Task: estimate the PW91 result for rock-salt ScS (Fm-3m) (at 2 GPa).
Answer: volume 17 Å³/atom
Experimentally, ScS (Fm-3m) at ambient pressure has a volume of 17.23 Å³/atom (diffraction).